K2Mn(SO4)2·2H2O in P-1 by r2SCAN+U and HSE06 → electronic contribution to the dielectric constant 2.33, ε_ion 3.85, refr. index 1.53, birefringence δ 0.046, below-gap reflectance 0.044, electronic polarizability 16.5 Å³ per formula unit
Ba5SrTe6 in C2/m by r2SCAN and r2SCAN+rVV10 → electronic contribution to the dielectric constant 5.38, ε_ion 5.69, refr. index 2.32, birefringence δ 0.001, below-gap reflectance 0.158, electronic polarizability 71.7 Å³ per formula unit
ZnGa2Se2S2 in P1 by HSE → electronic contribution to the dielectric constant 5.84, refr. index 2.42, birefringence δ 0.046, below-gap reflectance 0.172, electronic polarizability 23.3 Å³ per formula unit
petedunnite (CaZnSi2O6) in C2/c by HSE → electronic contribution to the dielectric constant 2.95, refr. index 1.72, birefringence δ 0.035, below-gap reflectance 0.070, electronic polarizability 10.4 Å³ per formula unit [experimental value: refractive index = 1.72 (powder, at 589 nm, middle principal value, optical microscopy)]